Simulation summary

We ran optPBE-vdW on Ga₂Ag₂S₃O (#5) and found that its calculated band gap is 0.8 eV.
We ran AM05 on Al₂InAsSb₂ (#8) and found that its calculated band gap is 0.0 eV.
We ran HISS+SOC on the (112̄0) face of ordered MgS₀.₅Te₀.₅ (#160) (6.4 Å film) and found that its calculated band gap is 3.4 eV.
When a sheet of FeTaTe₂ (#156) (2 layers) is calculated with r²SCAN+rVV10, the calculated band gap is 0.0 eV.
When the (100) face of PdBaSi₃ (#107) (6.6 Å film) is calculated with HISS, the calculated band gap is 0.0 eV.
We ran HSEsol on the (11-20) surface of AgCu2 (P3112) (8.4 Å film) and found that its calculated band gap is 0.0 eV.
We ran HSE06 on the (100) face of In₂Ir₂La (#139) (4.3 Å film) and found that its calculated band gap is 0.0 eV.
We ran HISS on the (100) surface of SrZnOTe (Cmc21) (4.2 Å film) and found that its calculated band gap is 3.5 eV.
We ran HSE06 on the (010) face of ZnHgMgS₃ (#44) (6.0 Å film) and found that its calculated band gap is 2.6 eV.
We ran r²SCAN on hexagonal ZnTe (#186) and found that its calculated band gap is 1.8 eV. In the lab, ZnTe (P63mc) shows a band gap of 2.3 eV (nanostructure, micro-photoluminescence of single nanowires at room temperature).
When the (001) surface of Ti4Mo (P21/m) (8.0 Å film) is calculated with r²SCAN, the calculated band gap is 0.0 eV.
We ran WC on the (111) face of Ni₆Y₂B (#225) (17.8 Å film) and found that its calculated band gap is 0.0 eV.
We ran HSE06 on Zn₂Ni₂Co₂ZrHf (#115) and found that its calculated band gap is 0.0 eV.
We ran HSE06 on the (112̄0) face of CuS₂ (#166) (12.7 Å film) and found that its calculated band gap is 0.0 eV. Measurements on bulk CuS2 (pyrite, Pa-3) find a band gap of 0 eV (a metal, no gap).
We ran HSE06 on the (100) surface of Na2TlNbO4 (I-42m) (5.9 Å film) and found that its calculated band gap is 4.0 eV.
When the (001) surface of SrZn (Pnma) (15.5 Å film) is calculated with HSE06, the calculated band gap is 0.0 eV.
When the (0001) surface of Ag2ZrCl6 (R-3) (5.8 Å film) is calculated with HSE12s, the calculated band gap is 4.1 eV.
When InYBi₂O₆ (#7) is calculated with HSE06, the calculated band gap is 4.2 eV.
When a sheet of Ni₃GeTe₂ (#194) (1 layer) is calculated with PBEsol+DMFT, the calculated band gap is 0.0 eV.
When MoCs₂OCl₅ (#107) is calculated with LDA, the calculated band gap is 0.4 eV.
We ran PBEsol on the (100) face of AgMoZr₆ (#12) (7.0 Å film) and found that its calculated band gap is 0.0 eV.
We ran HSEsol on CdCaBaPAs (#36) and found that its calculated band gap is 1.5 eV.
When the (010) face of AlGa₅P₄As₂ (#8) (11.7 Å film) is calculated with r²SCAN+D3(BJ)-ATM, the calculated band gap is 1.3 eV.
When LiRbO (#62) is calculated with PBEsol, the calculated band gap is 2.5 eV.
When Zr6IrCu5 (Cmmm) is calculated with HISS, the calculated band gap is 0.0 eV.
When NbMoSe4 (C2/m) is calculated with HSE06+D3(BJ), the calculated band gap is 0.0 eV.
When a sheet of Hf₃S₂SeTe₃ (#157) (2 layers) is calculated with LDA, the calculated band gap is 0.0 eV.
When the (110) face of LiKO (#64) (12.8 Å film) is calculated with GAM, the calculated band gap is 1.4 eV.
We ran r²SCAN on the (010) face of Al₃Cu₂CoZrSc₂ (#38) (22.6 Å film) and found that its calculated band gap is 0.0 eV.
We ran HSE06 on the (110) surface of Ta5W4 (I4/mmm) (20.5 Å film) and found that its calculated band gap is 0.0 eV.
We ran HSE06 on the (100) face of Ga₃PtSr (#107) (13.1 Å film) and found that its calculated band gap is 0.0 eV.
We ran HSE06 on the (112̄0) face of HgCd₂O₃ (#166) (3.4 Å film) and found that its calculated band gap is 2.6 eV.